Simulation summary

SnKP (R3m) by HSE06+D3 -> theoretical least direct gap 2.06 eV, theoretical band gap with spin-orbit coupling 1.60 eV, density 3.73 g/cm³, energy above competing phases 35 meV/atom
Ga<sub>3</sub>ZnCdAs<sub>3</sub>Se<sub>2</sub> (C2) by r2SCAN+rVV10 -> theoretical least direct gap 1.01 eV
Ba<sub>13</sub>Ra<sub>3</sub>O<sub>16</sub> (Im-3m) by HSE -> theoretical least direct gap 3.17 eV, theoretical band gap with spin-orbit coupling 2.96 eV
SrO (P6<sub>3</sub>/mmc) by HSE -> theoretical least direct gap 4.54 eV, theoretical band gap with spin-orbit coupling 4.54 eV, density 5.10 g/cm³, energy above competing phases 94 meV/atom [measured: SrO (Fm-3m): band gap = 5.7 eV, density = 5.02 g/cm³; SrO (phase not stated): smallest direct gap = 5.79 eV (2 K, at X)]
Al<sub>3</sub>Ga<sub>4</sub>Zn<sub>3</sub>Ge<sub>3</sub>N<sub>13</sub> (C222<sub>1</sub>) by HSE -> theoretical least direct gap 3.51 eV, theoretical band gap with spin-orbit coupling 3.51 eV
Hf<sub>6</sub>BaN<sub>9</sub> (P-1) by r²SCAN -> theoretical least direct gap 1.48 eV
ZrGa<sub>2</sub>Se<sub>4</sub> (R3m) by HSE -> theoretical least direct gap 1.88 eV, theoretical band gap with spin-orbit coupling 1.01 eV, density 4.64 g/cm³, energy above competing phases 1 meV/atom
Mn2GaCr3S8 (R-3m) by HSE -> theoretical least direct gap 1.80 eV
Hf<sub>3</sub>Mg<sub>2</sub>Li<sub>2</sub>N<sub>6</sub> (P3m1) by HSE -> theoretical least direct gap 1.96 eV, theoretical band gap with spin-orbit coupling 0.91 eV
Bi2TeO6 (Aea2) by HSE -> theoretical least direct gap 2.90 eV, theoretical band gap with spin-orbit coupling 2.84 eV, density 8.75 g/cm³
As<sub>4</sub>S<sub>4</sub> (C2/c) by HSE -> theoretical least direct gap 2.53 eV
SnMg<sub>6</sub>O<sub>8</sub> (P4<sub>3</sub>32) by HSE -> theoretical least direct gap 5.53 eV, density 4.25 g/cm³, energy above competing phases 52 meV/atom
BeSiSb2 (I-42d) by HSE -> theoretical least direct gap 1.34 eV, theoretical band gap with spin-orbit coupling 0.73 eV, density 4.79 g/cm³, energy above competing phases 31 meV/atom
TiSi<sub>2</sub>N<sub>4</sub> (R-3) by HSE -> theoretical least direct gap 3.36 eV, density 3.33 g/cm³, energy above competing phases 105 meV/atom
Sc<sub>4</sub>LiNa<sub>2</sub>RbO<sub>8</sub> (R3m) by HSE -> theoretical least direct gap 4.89 eV, theoretical band gap with spin-orbit coupling 4.19 eV, density 3.78 g/cm³, energy above competing phases 30 meV/atom
NbLu<sub>3</sub>O<sub>7</sub> (P1) by HSE -> theoretical least direct gap 4.53 eV [measured: NbLu3O7 (alloy, Fm-3m): band gap = 3.8 eV (absorption edge in optical transmission)]
MgLa<sub>2</sub>BaSe<sub>5</sub> (I4/mcm) by HSE -> theoretical least direct gap 1.66 eV, density 5.50 g/cm³, energy above competing phases 26 meV/atom
Rb2Li2Cu2SeS2 (I-4m2) by HSE -> theoretical least direct gap 2.01 eV, theoretical band gap with spin-orbit coupling 1.96 eV
Li<sub>5</sub>SbTe (P4/mmm) by HSE06+D3 -> theoretical least direct gap 2.10 eV, theoretical band gap with spin-orbit coupling 1.24 eV, density 3.78 g/cm³, energy above competing phases 34 meV/atom
PaSr<sub>2</sub>N<sub>3</sub> (C2/m) by r2SCANh -> theoretical least direct gap 2.35 eV, theoretical band gap with spin-orbit coupling 2.12 eV, density 7.20 g/cm³, energy above competing phases -118 meV/atom
PbRb<sub>2</sub>O<sub>3</sub> (Pnma) by HSE -> theoretical least direct gap 2.73 eV
CdRb<sub>2</sub>O<sub>2</sub> (Pbcn) by HSE -> theoretical least direct gap 2.77 eV
Be<sub>2</sub>SeS (I-42d) by HSE -> theoretical least direct gap 3.67 eV, theoretical band gap with spin-orbit coupling 3.58 eV, density 3.43 g/cm³, energy above competing phases 10 meV/atom
HgTe2 (P3221) by HSEsol -> theoretical least direct gap 1.44 eV, density 8.05 g/cm³, energy above competing phases 70 meV/atom
InCuSi<sub>2</sub>P<sub>4</sub> (I-42m) by HSE06+D3 -> theoretical least direct gap 1.17 eV, theoretical band gap with spin-orbit coupling 0.99 eV, density 3.94 g/cm³, energy above competing phases 53 meV/atom
In<sub>3</sub>ScP<sub>4</sub> (P6<sub>3</sub>mc) by r2SCAN+rVV10 -> theoretical least direct gap 1.94 eV
TaAgF<sub>6</sub> (P4<sub>2</sub>/mcm) by HSE -> theoretical least direct gap 5.55 eV
Bi4Ti3O12 (I4/mmm) by HSE -> theoretical least direct gap 3.66 eV
ScCsO<sub>2</sub> (P4/nmm) by HSE -> theoretical least direct gap 5.26 eV
cubic TaKO<sub>3</sub> by HSE -> theoretical least direct gap 4.23 eV [measured: smallest direct gap = 4.35 eV (single crystal, spectroscopic ellipsometry)]
Ra<sub>2</sub>Ba<sub>2</sub>O<sub>7</sub> (P4/nmm) by HSE -> theoretical least direct gap 3.42 eV
KNi<sub>2</sub>TiO<sub>7</sub>As (R-3) by r2SCAN+U -> theoretical least direct gap 3.25 eV